First-principles data

| crystal | symmetry | system | functional | remark | result | experiment |
|---|---|---|---|---|---|---|
| Zn$_4$NbTi | F$\bar{4}$3m | - | r2SCAN+SOC | - | N(E) within ~0.4 eV of E$_F$ 0.933 states/eV per atom | - |
| Pt$_2$B | P6$_3$/mmc | Pd-for-Pt substitution (Pd$_{Pt}$), 1/16 substitution | hybrid DFT (HSE06) | doubtful: it includes the strain energy of another functional's geometry | substitutional energy -0.09 eV | - |
| In$_2$Hf$_5$ (1 0 0) surface | C2/m | 18.9 Å thick film | HSE12s | doubtful: it includes the strain energy of another functional's geometry | γ$_{surf}$ 2.01 J/m² | - |
| MoP2 | Cmc21 | - | rev-vdW-DF2 | - | N(E) within ~0.4 eV of E$_F$ 0.179 states/eV per atom | - |
| GaV$_2$C MAX phase | - | Hg-for-Ga substitution (Hg$_{Ga}$), 1/8 substitution | DFT (r2SCAN) | - | lattice parameter a 2.929 Å; lattice constant c 12.89 Å; average bond length at the dopant site (12 nearest neighbors) 2.852 Å; per-atom volume change ΔV/V$_0$ 1.759 % | - |
| Zr$_2$Hf$_3$C$_5$ (1 1 0) surface | I4/mmm | 4.6 Å thick film | DFT (r2SCAN) | - | work function φ 3.00 eV | - |
| 4H-Ag | P63/mmc | - | DFT-PBEsol | - | N(E) within ~0.2 eV of E$_F$ 0.273 states/eV per atom; Fermi-surface average of v$_F$ 13.52 10⁵ m/s | - |
| Pt$_2$YGe (0 0 1) surface | Pnma | 8.3 Å thick film | hybrid DFT (HSE06) | doubtful: it includes the strain energy of another functional's geometry | γ$_{surf}$ 1.42 J/m² | - |
| NiCu | C2/m | (001) surface, 8.5 Å film | vdW-DF-cx | - | magnetization M 0.15 μB/atom | - |
| In$_2$Mg$_3$Ca$_3$ | P$\bar{6}$2m | neutral antisite Mg on the In sublattice (Mg$_{In}$), 24-atom supercell, elemental reference states | r2SCAN+rVV10 | doubtful: it includes the strain energy of another functional's geometry | formation enthalpy 1.10 eV | - |
| Co$_5$Cr (0 1 0) surface | Cm | 3.7 Å thick film | vdW-DF2 | doubtful | work function φ 4.88 eV | - |
| Sb$_2$SeTe$_2$ | P$\bar{1}$ | 2D form, 2L | LAK | - | electron affinity 4.17 eV | - |
| Ag6Al | R-3 | (11-20) surface, 3.8 Å film | DFT (r2SCAN) | - | work function φ 4.33 eV | - |
| AgMnSc$_2$C | P4/mmm | neutral Sc monovacancy (V$_{Sc}$), 30-atom supercell, elemental reference states | r2SCAN+rVV10 | not the ground state | formation enthalpy 3.84 eV | - |
| AgInSe2 | Pna21 | - | MACE-MPA-0 (machine-learned potential) | - | average volume per atom 29.2 A^3/atom | AgInSe2 (I-42d): volume 27.00 Å³/atom (diffraction) |
| SiSn | Pmna | Al-for-Sn substitution (Al$_{Sn}$), 1/16 substitution | hybrid DFT (HSE06) | - | substitutional energy -0.18 eV | - |
| CuNi$_2$Te$_4$S$_2$ | Cm | - | rVV10 | doubtful: the cell and its end members may not have kept one structure | mixing enthalpy with respect to C2/m Ni$_2$CuTe$_6$ and C2/m Ni$_2$CuS$_6$ 23.59 meV per atom | - |
| NiZrSi | P4/nmm | - | DFT-PBEsol | - | C$_{33}$ 308.9 GPa; C$_{44}$ 97.59 GPa; Poisson's ratio ν$_H$ in the Hill approximation 0.262; longitudinal wave velocity of the polycrystalline aggregate 6.680 km/s; polycrystalline shear wave velocity 3.794 km/s; θ$_D$ from elastic constants 511.2 K | - |
| Cu$_2$Co | P2/m | - | DFT (r2SCAN) | - | magnetization M 0.60 μB/atom | - |
| BiLa$_2$S | R$\bar{3}$m | Sr-for-La substitution (Sr$_{La}$), 1/14 substitution | DFT (r2SCAN) | - | substitutional energy 0.26 eV | - |
| InLa$_3$O$_3$ | C2/m | - | hybrid DFT (HSE06) | doubtful | N(E) within ~0.4 eV of E$_F$ 0.165 states/eV per atom | - |
| Ga$_2$NiSc (0 0 1) surface | Cmcm | 9.6 Å thick film | DFT (r2SCAN) | - | γ$_{surf}$ 1.85 J/m² | - |
| AlAuS$_2$ | C2/c | - | r2SCAN+SOC | - | hole effective mass (harmonic mean over directions) 0.451 m_e | - |
| LiCo2O4 | Fd-3m | neutral Co-on-Li antisite, 28-atom cell | DFT (r2SCAN) | - | highest spin moment of any atom 2.480 Bohr magnetons | - |